First-principles data

Pb3Ta4O13 (space group R3m) by DFT (r2SCAN) -> formation enthalpy -2.63 eV/atom
YK3I6 (space group R3, rhombohedral) by r2SCAN+rVV10 -> total magnetic moment per atom 0.00 Bohr magnetons per atom
MoS2: monolayer MoS2 with 1 Cl, 1 N and 1 H added, and 1 S removed, structure 10de3e by our DFT code (PBEsol) -> energy difference ΔE with respect to the starting configuration -5.56 eV
GaSb grown at 550 °C with anion share 1, incorporating 12% AlSb and 10^19.8 zinc atoms per cm³ by VASP (PBEsol) -> log10 of the free hole concentration p in cm⁻³ 19.80, acceptor binding energy 0.0129 eV, base-10 logarithm of the compensating charge per cubic centimeter 14.65, base-10 logarithm of the equilibrium solubility in cm⁻³ 20.71, supersaturation of the dopant -0.532 eV
Si(111) surface functionalized with an equimolar H/OH/SH monolayer at a strain of +2.8% by DFT-PBEsol (remark: counted from the hydrogen-terminated face) -> surface stress change Δτ 0.227 N/m
TiIn4Ge3O14 (space group P21, monoclinic) by DFT (r2SCAN) -> mass density 6.69 g/cm^3, energy of cohesion 5.01 eV/atom
half-Heusler yttrium platinum antimonide(111) surface by DFT (r2SCAN) (remark: may be polar) -> surface formation energy 1.48 J/m2
BaLi2I4 (space group P4/nbm, tetragonal) by hybrid DFT (HSE06) -> computed band gap E_g 4.98 eV
inverse perovskite LiSrH3 (space group Pm-3m) by r2SCAN+rVV10 -> mass density 3.00 g/cm^3, energy relative to the most stable decomposition products -27 meV/atom, energy of cohesion 2.75 eV/atom [experiment: density = 2.877 g/cm³ (perovskite, X-ray powder diffraction)]
TcLuO5 (space group I-4, tetragonal) by r2SCAN+rVV10 -> formation enthalpy -2.19 eV/atom
SnS:Ag ([Ag] = 10^17 cm⁻³, growth temperature 300 °C, anion share 1) by VASP (PBEsol with hybrid band edges) (remark: in holes, at the solubility limit) -> base-10 logarithm of the doping limit per cm³ 18.47
InNiSbO6 (space group P312, trigonal) by r2SCAN+rVV10 -> total magnetic moment per atom 0.00 Bohr magnetons per atom
ZnCdSeS(10-10) surface (space group P3m1, trigonal) by r2SCAN+rVV10 -> surface formation energy 0.51 J/m2
scandium monogermanide(111) surface (space group Cmcm, orthorhombic) by DFT (r2SCAN) -> surface formation energy 1.07 J/m2
NiTh(101) surface (space group Pnma, orthorhombic), NSP calculation by DFT-PBE -> workfunction 2.66 eV
YSiCl (space group Cmcm, orthorhombic) by r2SCAN+rVV10 -> mass density 3.39 g/cm^3, energy relative to the most stable decomposition products 156 meV/atom, energy of cohesion 4.97 eV/atom, DOS at E_F 0.20 per eV per atom
L12 ScAl3 (space group Pm-3m) by r2SCAN+rVV10 -> total magnetic moment per atom 0.00 Bohr magnetons per atom
Al knock-out event in GaP at +1.7% lattice strain by DFT-PBEsol -> E_FP 4.96 eV, relaxation volume of the defect pair 0.311 Å^3
Rh5MnSc2B2 (space group P4/mbm, tetragonal) by a learned potential, on slabs that it relaxed and DFT didn't -> area-weighted surface energy of the Wulff shape (MLIP-relaxed slabs, no DFT relaxation) 2.54 J/m2, area fraction of the dominant facet family in the Wulff shape (MLIP-relaxed slabs, no DFT relaxation) 30 %, Wulff shape flatness (MLIP-relaxed slabs, no DFT relaxation) 1, elongation of the equilibrium crystal shape from slabs relaxed with a machine-learned potential rather than DFT 1, Wulff shape sphericity (MLIP-relaxed slabs, no DFT relaxation) 0.97
Pd3Sr (space group Pm-3m, cubic) by DFT (r2SCAN) -> K_0 93 GPa
AgLaOS (space group P4/nmm) by DFT (r2SCAN) -> volume per atom 18.8 Å^3/atom [experiment: volume = 18.53 Å³/atom (diffraction)]
WTaSi4 (space group C2/m, monoclinic) by DFT (r2SCAN) -> total magnetic moment per atom 0.00 Bohr magnetons per atom
Hg2GeO4 (space group C2/c) by DFT (r2SCAN) -> mass density 8.33 g/cm^3, energy relative to the most stable decomposition products 31 meV/atom, energy of cohesion 3.29 eV/atom
SnLi2TeO6(010) surface (space group Pnn2, orthorhombic) by r2SCAN+rVV10 -> semi-local DFT ionization potential (IP) 8.23 eV, EA (semi-local DFT) 5.11 eV